Computed values

MgSiN2 (space group P3m1); PBE+D3 (remark: doubtful: it includes the strain energy of another functional's geometry); E_f: -1.02 eV/atom
GeSi₂C₂Sn (space group P3m1); MACE-MPA-0 (machine-learned potential); E_f: 0.41 eV/atom
LaTiGa₄ (space group P6/mmm); DFT-PBE (remark: doubtful: it includes the strain energy of another functional's geometry); E_f: -0.45 eV/atom
RbGaCuN₂ (space group P4̄m2); DFT (LDA); E_f: 0.06 eV/atom
HfGeSi4N8 (space group Pm); DFT-r2SCAN; E_f: -1.07 eV/atom
Ag2Sn (space group R-3m); PET-OMAD-S (machine-learned potential); E_f: 0.07 eV/atom
Sc₄Se₃Te₃ (space group C2); PET-OMAD-S (machine-learned potential); E_f: -1.31 eV/atom
B₃N₂P (space group Imm2); DFT (LDA); E_f: -0.77 eV/atom
LiWO₃ (space group R3̄c); DFT-PBE; E_f: -2.11 eV/atom
LiAgGa₂ (space group P2/m); DFT (LDA) (remark: doubtful: it includes the strain energy of another functional's geometry); E_f: -0.20 eV/atom
ScCu₃In₂O₆ (space group C2/m); vdW-DF-cx (remark: doubtful: it includes the strain energy of another functional's geometry); E_f: -1.63 eV/atom
Ti₂Sn₃O₁₀ (space group Cmmm); DFT-r2SCAN; E_f: -2.43 eV/atom
TaVMo2Se8 (space group P-6m2); PBE+D3(BJ); E_f: -0.70 eV/atom
Cd2ZnSe3 (space group P3m1); MACE-MPA-0 (machine-learned potential); E_f: -0.65 eV/atom
NbWMo2Ge8 (space group Pmmm); PBE+rVV10L; E_f: -0.17 eV/atom
Au₄Ag₅Sn₃ (space group P3m1); PET-OMat-S (machine-learned potential); E_f: -0.06 eV/atom
NbN (space group P6₃mc); DFT-r2SCAN; E_f: -0.90 eV/atom; vs experimental value: NbN (phase not stated): formation enthalpy -235.1 kJ/mol, or -1.218 eV/atom (298 K)
LiRu6P4 (space group P-6m2); DFT-r2SCAN; E_f: -0.57 eV/atom
Co₂FeAl (space group Cmmm), Cmmm order with 67% unlike pairs; DFT (LDA) (remark: doubtful: it includes the strain energy of another functional's geometry); E_f: -0.33 eV/atom; vs experimental value: Co2FeAl (alloy, Pm-3m): formation enthalpy -90 kJ/mol (298 K, high-temperature direct synthesis calorimetry)
VSiCSn (space group P3m1); DFT-PBE; E_f: 0.74 eV/atom
3C-SiC (space group F4̄3m); DFT (LDA); E_f: -0.27 eV/atom; vs experimental value: formation enthalpy -65.3 kJ/mol (cubic, beta, 298.15 K)
Ga3AsSb2 (space group P3m1); DFT-PBE; E_f: -0.19 eV/atom
Li3InGa2S6, sheet; r²SCAN+rVV10; E_f: -0.95 eV/atom
Ta₂NbCN₂ (space group P3m1); DFT-PBEsol; E_f: -1.02 eV/atom